C12: theory against experiment

### FeGe2 (I4/mcm)
| source | value | notes |
|---|---|---|
| DFT-r2SCAN | 26.4 GPa | calculated |
| lab | 67 GPa | single crystal, 293 K |

### magnesite (MgCO3) (R-3c)
| source | value | notes |
|---|---|---|
| DFT-PBEsol | 76.6 GPa | calculated |
| PBE0 | 76.5 GPa | calculated |
| DFT-HSE06 | 76.4 GPa | calculated |
| DFT-PBE | 70.3 GPa | calculated |
| B3LYP | 73.6 GPa | calculated |
| DFT (LDA) | 83.9 GPa | calculated |
| r2SCAN+rVV10 | 78.9 GPa | calculated |
| DFT-r2SCAN | 76.4 GPa | calculated |
| lab | 75.6 GPa | ultrasonic |
| lab | 82.9 GPa | Brillouin spectroscopy |

### gray tin (Sn)
| source | value | notes |
|---|---|---|
| PBE+D3(BJ) | 27.19 GPa | calculated |
| vdW-DF-cx | 30.9 GPa | calculated |
| DFT-HSE06 | 30.5 GPa | calculated |
| DFT-PBE | 26.2 GPa | calculated |
| DFT-PBEsol | 31.73 GPa | calculated |
| PBE+D3 | 29.4 GPa | calculated |
| SevenNet-l3i5 (machine-learned potential) | 22.81 GPa | calculated |
| DFT-r2SCAN | 31.53 GPa | calculated |
| lab | 29.3 GPa | semiconducting form |
| lab | 29 GPa | diamond |

### rock-salt CsF (Fm-3m)
| source | value | notes |
|---|---|---|
| revPBE+D3 | 10.5 GPa | calculated |
| RPBE | 10.5 GPa | calculated |
| PBE0 | 13 GPa | calculated |
| DFT-PBEsol | 13.88 GPa | calculated |
| DFT (LDA) | 16.96 GPa | calculated |
| DFT-PBE | 12.58 GPa | calculated |
| r2SCAN+D4 | 13.4 GPa | calculated |
| DFT-r2SCAN | 13.35 GPa | calculated |
| lab | 13.8 GPa | NaCl structure, single crystal, 298 K, adiabatic, ultrasonic |
| lab | 12.45 GPa | 300 K |
| lab | 15.4 GPa | rocksalt |

### bcc Li
| source | value | notes |
|---|---|---|
| PET-OMat-S (machine-learned potential) | 12.72 GPa | calculated |
| DFT (LDA) | 14.92 GPa | calculated |
| r2SCAN+rVV10 | 12.5 GPa | calculated |
| DFT-r2SCAN | 12.63 GPa | calculated |
| DFT-PBEsol | 13.05 GPa | calculated |
| SevenNet-0 (machine-learned potential) | 16.42 GPa | calculated |
| DFT-PBE | 13.57 GPa | calculated |
| RPBE | 12.7 GPa | calculated |
| lab | 11.44 GPa | bcc, single crystal, 298 K |

### C40 CrSi2
| source | value | notes |
|---|---|---|
| DFT-PBEsol | 73.63 GPa | calculated |
| DFT-PBE | 65.98 GPa | calculated |
| MACE-MPA-0 (machine-learned potential) | 84.41 GPa | calculated |
| PET-OMat-S (machine-learned potential) | 79.33 GPa | calculated |
| r2SCAN+rVV10 | 75.98 GPa | calculated |
| PET-OMAD-S (machine-learned potential) | 69.93 GPa | calculated |
| PW91 | 62.84 GPa | calculated |
| DFT-r2SCAN | 75 GPa | calculated |
| lab | 45.3 GPa | single crystal |

### hcp Tb (P63/mmc)
| source | value | notes |
|---|---|---|
| DFT-PBEsol | 22 GPa | calculated |
| DFT (LDA) | 22.2 GPa | calculated |
| AM05 | 21.2 GPa | calculated |
| r2SCAN+rVV10 | 27.4 GPa | calculated |
| DFT-PBE | 19.5 GPa | calculated |
| revPBE+D3 | 20.8 GPa | calculated |
| revTPSS | 21.5 GPa | calculated |
| DFT-r2SCAN | 25.9 GPa | calculated |
| lab | 24.98 GPa | α, close-packed hexagonal, single crystal, 300 K |
| lab | 24.32 GPa | α, hcp, single crystal, 300 K, adiabatic |

### geversite (PtSb2)
| source | value | notes |
|---|---|---|
| DFT (LDA) | 66.1 GPa | calculated |
| DFT-PBE | 51.8 GPa | calculated |
| r2SCAN0 | 58 GPa | calculated |
| DFT-HSE06 | 56.5 GPa | calculated |
| BEEF-vdW | 43.5 GPa | calculated |
| RPBE | 46.6 GPa | calculated |
| DFT-PBEsol | 64.32 GPa | calculated |
| AM05 | 61.2 GPa | calculated |
| lab | 68 GPa | pyrite, single crystal, 298 K, ultrasonic pulse-echo |

### trigonal Te (P3221)
| source | value | notes |
|---|---|---|
| AM05 | 11.46 GPa | calculated |
| DFT (LDA) | 15.14 GPa | calculated |
| PET-OMat-S+D3(BJ) (machine-learned potential) | 20.41 GPa | calculated |
| DFT-PBE | 6.94 GPa | calculated |
| PET-OMat-S (machine-learned potential) | 14.81 GPa | calculated |
| DFT-r2SCAN | 5.4 GPa | calculated |
| PBE+D3(BJ) | 12.67 GPa | calculated |
| DFT-PBEsol | 13.11 GPa | calculated |
| lab | 9 GPa | single crystal, 293 K, ultrasonic |
| lab | 8.6 GPa | trigonal, single crystal |
| lab | 9.1 GPa | single crystal |
| lab | 8 GPa | - |

### B2 YCu
| source | value | notes |
|---|---|---|
| DFT-PBEsol | 54.7 GPa | calculated |
| MACE-MPA-0 (machine-learned potential) | 52.38 GPa | calculated |
| rVV10 | 51.26 GPa | calculated |
| DFT-PBE | 47.79 GPa | calculated |
| AM05 | 60.44 GPa | calculated |
| PET-MAD-S 1.6 (machine-learned potential) | 46.55 GPa | calculated |
| PET-OMAD-S (machine-learned potential) | 52.62 GPa | calculated |
| DFT-r2SCAN | 49.9 GPa | calculated |
| lab | 47.7 GPa | - |
| lab | 48.4 GPa | 300 K, experiment quoted from Morris et al. 2004 |

### Ca3Fe2Si3O12 garnet
| source | value | notes |
|---|---|---|
| PBE0 | 89.6 GPa | calculated |
| PBE+U | 80.6 GPa | calculated |
| DFT (LDA) | 99 GPa | calculated |
| DFT-PBE | 81.7 GPa | calculated |
| BLYP | 77.8 GPa | calculated |
| vdW-DF3-opt2 | 87.6 GPa | calculated |
| DFT-r2SCAN | 90.6 GPa | calculated |
| HSEsol | 94.4 GPa | calculated |
| lab | 92 GPa | andradite, garnet, single crystal, 298 K, 96 mol% andradite |

### fcc La (Fm-3m)
| source | value | notes |
|---|---|---|
| PET-OMAD-S (machine-learned potential) | 26.46 GPa | calculated |
| DFT-PBE | 18.49 GPa | calculated |
| DFT-r2SCAN | 18.3 GPa | calculated |
| optB88-vdW | 23.28 GPa | calculated |
| revTPSS | 20.54 GPa | calculated |
| DFT (LDA) | 20.5 GPa | calculated |
| DFT-PBEsol | 18.53 GPa | calculated |
| MACE-MPA-0 (machine-learned potential) | 16.38 GPa | calculated |
| lab | 20.4 GPa | fcc, single crystal, 298 K, metastable fcc phase |